Task: estimate the G0W0@r2SCAN result for Cs2Ag2TiS4 (P42/mcm) (geometry from r2SCAN plus rVV10 nonlocal correlation).
Answer: calculated minimum direct energy gap 3.29 eV

Task: estimate the HSE06+D3 result for α-copper gallium oxide.
Answer: calculated minimum direct energy gap 3.96 eV
In experiments on CuGaO2 (Pna21), the optical gap is 1.47 eV (at an unstated temperature, by diffuse reflectance, on a powder).

Q: What does r2SCANh give for zirconium triselenide (P21/m) (geometry from r2SCAN plus rVV10 nonlocal correlation)?
A: The calculated minimum direct energy gap is 1.41 eV.

Q: What does DD-RSH-CAM with spin-orbit coupling give for wurtzite magnesium telluride (P63mc) (geometry from r2SCAN plus rVV10 nonlocal correlation)?
A: The calculated minimum direct energy gap is 3.79 eV.
Experimentally, it has a band gap of 3.49 eV (β, wurtzite, direct).

Q: What does r2SCAN, corrected for spin-orbit coupling give for KSb (P21/c)?
A: The calculated minimum direct energy gap is 0.91 eV.
In the lab, KSb (P21/c) shows a band gap of 0.9 eV.

Q: What does PBE0 give for niobium pentaiodide (P-1)?
A: The calculated minimum direct energy gap is 2.47 eV.

Task: estimate the HSE06+D3 result for hydrogen trititanate (C2/m).
Answer: calculated minimum direct energy gap 4.96 eV
Experiment gives Ti3O5(OH)2 (layered trititanate, C2/m) a band gap of 3.65 eV (nanostructure, UV-vis diffuse reflectance).

Q: What does optB88-vdW give for Sr4V2O4(Se2O5)(SeO3)4 (Fdd2)?
A: The calculated minimum direct energy gap is 2.62 eV.
Experimentally, Sr4V2O4(Se2O5)(SeO3)4 (Fdd2) has a band gap of 2.66 eV (powder, UV-vis diffuse reflectance).